Computed values

We ran r²SCAN on Cu₃Al in P3m1, #156 and found that its lattice constant a is 2.649 Å, its lattice constant c is 16.25 Å, its density is 7.319 g/cm³, its mean distance to the nearest neighbour is 2.535 Å and its shortest distance between two atoms is 2.514 Å.
We ran HSE on Ga₃Al₂BAs₆ in Cm, #8 and found that its lattice constant a is 20.31 Å, its lattice constant b is 3.904 Å, its lattice constant c is 6.794 Å, its density is 4.724 g/cm³, its mean distance to the nearest neighbour is 2.325 Å and its β of the conventional cell is 109.3 °.
We ran r²SCAN on chalcopyrite AgInSe2 in I-42d and found that its lattice constant a is 6.151 Å and its lattice constant c is 11.87 Å. In experiments on it, a = 6.102, c = 11.69 Å (chalcopyrite, 298 K).
We ran r²SCAN on Au2ZnAl2 in Pmmn and found that its lattice constant a is 4.336 Å, its lattice constant b is 4.346 Å, its lattice constant c is 9.129 Å, its density is 9.909 g/cm³, its mean distance to the nearest neighbour is 2.614 Å and its shortest distance between two atoms is 2.583 Å.
We ran rVV10 on S on the Se site (SSe) (site 2 of 4) in GaPSe₄ in P1̄, #2 (1/24 substitution) and found that its lattice constant a is 6.158 Å, its lattice constant b is 6.297 Å, its lattice constant c is 10.41 Å, its mean distance from the doped site to its 2 nearest neighbours is 2.218 Å and its change in volume per atom is -0.091 %.
When Mn on the Li site (MnLi) in lithium oxide in Fm3̄m, #225 (1/32 substitution) is calculated with r²SCAN, the lattice constant a is 4.611 Å, the mean distance from the doped site to its 4 nearest neighbours is 2.087 Å and the change in volume per atom is 2.534 %.
We ran r²SCAN on Al₃N₂P in Cm, #8 and found that its lattice constant a is 12.46 Å, its lattice constant b is 3.339 Å and its lattice constant c is 7.971 Å.
We ran HSE on okayamalite (Ca₂B₂SiO₇) and found that its lattice constant a is 7.096 Å and its lattice constant c is 4.817 Å. As measured, it has a = 7.125, c = 4.818 Å (diffraction).